DFT results

According to PBEsol, Zn6S3SeTe2 in P3m1 (-1.6% (0001) biaxial strain) has a computed minimum vertical band gap of 0.227 eV.
At the HSE06@PBE level, ordered In0.375Ga0.625Te0.125Se0.875 in Cm (+2.4% biaxial strain in (100), no Poisson relaxation) shows a computed minimum vertical band gap of 0.596 eV.
At the GW (G0W0 from PBEsol) level, ZnCa2N2 in I4/mmm shows a computed minimum vertical band gap of 1.993 eV. Experimentally, it has a smallest direct gap of 1.9 eV (crystalline ZnCa2N2, powder).
At the r²SCAN level, GeSi2O6 in C222 shows a computed minimum vertical band gap of 5.009 eV.
At the PBE0 level, TiZnLi2H8 in P-1 (uniaxial strain ε = -3% along [001]) shows a computed minimum vertical band gap of 3.188 eV.
At the HSEsol level, Ba2SrTi3O9 in P4mm shows a computed minimum vertical band gap of 3.803 eV.
According to HSE06, CuLiS in F-43m (at a pressure of 12 GPa) has a computed minimum vertical band gap of 2.855 eV.
At the HSE06@PBE level, alpha-GeTe shows a computed minimum vertical band gap of 0.761 eV.
According to PBE, Ge5SiN8 in R-3m has a computed minimum vertical band gap of 2.179 eV.
According to r²SCAN, Sc2YN3 in P-3m1 has a computed minimum vertical band gap of 1.075 eV.
At the RPBE level, InSc2Y3N6 in Cm (under +4.5% shear between [100] and [010]) shows a computed minimum vertical band gap of 1.024 eV.
At the HSE06 level, In3GaAs4 in R3m (-0.8% biaxial strain in the (0001) plane) shows a computed minimum vertical band gap of 0.367 eV. Experiment gives unstrained In0.75Ga0.25As (alloy, F-43m) a band gap of 0.57 eV (12 K, band-to-band photoluminescence peak).
At the LDA level, Ga2SeS in P-3m1 shows a computed minimum vertical band gap of 0.970 eV.
According to HSE06, HfSiC2 in P3m1 has a computed minimum vertical band gap of 1.275 eV.
According to PBE0, ordered AlP0.5As0.5 in P-4m2 (under +3% shear between [100] and [001]) has a computed minimum vertical band gap of 2.828 eV.
At the GW (G0W0 from PBE) level, GaAs (under +4.5% shear between [110] and [001]) shows a computed minimum vertical band gap of 0.741 eV. Measurements on unstrained GaAs (F-43m) find a band gap of 1.43 eV (bulk).